Calculated properties

At the r²SCAN level, K4CdN2 in R-3m (remark: doubtful) shows a harmonic average of the effective mass of holes over crystal directions of 3.901 m_0.

At the HSE06 level, Al3BN4 in P-43m, cubic (+0.5% biaxial strain in the (110) plane) shows a theoretical electronic band gap of 4.58 eV.

At the r²SCAN level, WO3 in Pm-3m, cubic (+2.4% biaxial strain in the (111) plane) shows a lowest zone-centre optic mode frequency (negative when imaginary) of -349.6 cm-1.

At the PBEsol level, GaAlPN in Pmm2 shows an atomic volume of 15.1 Å³ per atom.

At the PBEsol level, GaAg5Ca in I-4m2, tetragonal shows a theoretical electronic band gap of 0.00 eV.

According to PBEsol, CdMg3Au2Pd6 in I4mm, tetragonal (remark: doubtful: the cell is unstable against strain in DFT) has a C11 of 223.6 GPa, a C12 of 43.15 GPa, a C13 of 120.4 GPa, a C33 of 182.9 GPa and a C44 of 67.61 GPa.

According to HSE06, B2 KH (-2.4% biaxial strain in the (001) plane) has an atomic volume of 18.6 Å³ per atom. When unstrained KH (Fm-3m) is measured, the volume is 23.15 Å³/atom (diffraction).

At the PET-OMat-S (machine-learned potential) level, L21 AlCu2Ti (+1.5% uniaxial strain along [110]) shows a lowest zone-centre optic mode frequency (negative when imaginary) of 135.3 cm-1.

At the r²SCAN+SOC level, Au9Pt2Ni in C2/m, monoclinic (+3% biaxial strain in the (001) plane) shows a theoretical electronic band gap of 0.00 eV.

At the PET-OMat-S (machine-learned potential) level, rock-salt GaTe (-1% uniaxial strain along [111]) (remark: without LO-TO splitting) shows a highest phonon wavenumber at q = 0 (without LO–TO splitting) of 74 cm-1. Measurements on unstrained GaTe (monoclinic layered, C2/m) find a highest zone-centre phonon of 280 cm⁻¹ (300 K, Raman spectroscopy).

According to rVV10, alpha-Bi2Te3 has a lowest zone-centre optic mode frequency (negative when imaginary) of 38.01 cm-1, a κ_l,avg (300 K) of 1.452 W/(m K), a basal-plane (⊥ c) lattice thermal conductivity at room temperature of 1.769 W/(m K) and an isotopically pure lattice thermal conductivity κ_pure at room temperature, averaged over x, y and z of 1.461 W/(m K). Experiment gives Bi2Te3 (R-3m) a thermal conductivity of 3 W/(m K) (trigonal, polycrystal, 298 K) and a thermal conductivity of 1.5 W/(m K) (in the basal plane, 300 K, lattice part).

At the r²SCAN level, CaB2S4 in Cccm, orthorhombic (remark: doubtful) shows a harmonic average of the effective mass of holes over crystal directions of 0.639 m_0.

At the LDA level, AlBN2 in Pmc21, orthorhombic (-1.2% biaxial strain in the (100) plane) shows a theoretical electronic band gap of 4.32 eV.

According to LDA, LiSr in P4/mmm, tetragonal has an atomic volume of 34.6 Å³ per atom.

According to WC, CuMoFr2I6 in Fm-3m, cubic (at 0.5 GPa) (remark: not the ground state) has a magnetic moment of 0.30 μ_B/atom.

According to PBEsol, ZnPtNbLi in F-43m, cubic has a ΔE_f of -0.46 eV per atom.

At the r²SCAN level, MgCdO2 in Pmmn (on the lattice of MgZnO2) shows an average nearest-neighbour interatomic distance of 2.024 Å and a mean distance between the cadmium site and the 6 closest atoms of 2.210 Å.

According to PBEsol, Ti2ZrN3 in P-6m2, hexagonal has an atomic volume of 10.1 Å³ per atom.

At the HISS+SOC level, Pd2ScMg2 in C2/m, monoclinic (remark: doubtful: it relaxed to a cell whose proportions differ from the given one's by over 8%) shows a theoretical electronic band gap of 0.00 eV.

At the r²SCAN level, Al2AuNb in P4/mmm, tetragonal (+2% biaxial strain in the (100) plane) shows an atomic volume of 16.4 Å³ per atom.

According to PBEsol, AlBiO3 in Amm2, orthorhombic has a ΔE_f of -2.15 eV per atom.

According to PBEsol, AgSbSe2 in Pnma, orthorhombic has a ρ of 6.226 g/cm3, an average nearest-neighbour interatomic distance of 2.600 Å, a unit-cell edge length a of 6.433 Å, a unit cell dimension b of 4.055 Å, a unit cell dimension c of 15.85 Å and an average distance from the Se site to its first coordination shell of 2.648 Å. Experimentally, AgSbSe2 (halite, Fm-3m) has a density of 6.6 g/cm³.

According to r²SCAN, AgNaBeSiSe4 in I-4, tetragonal has an atomic volume of 22.9 Å³ per atom.

According to PBEsol, NiCuTa in P63/mmc, hexagonal (on the lattice of TaIrNi) has a density of states within about 0.2 eV of the Fermi energy of 0.728 states/eV per atom, a max. atomic spin moment m_s of 0.000 μ_B, an unscreened plasma energy averaged over polarisation directions of 4.585 eV, a Drude plasma frequency for light polarized in the basal plane of 3.710 eV, a Drude plasma frequency for light polarized along c of 5.961 eV and a ρ × λ (directional average) of 9.542 10⁻¹⁶ Ω m².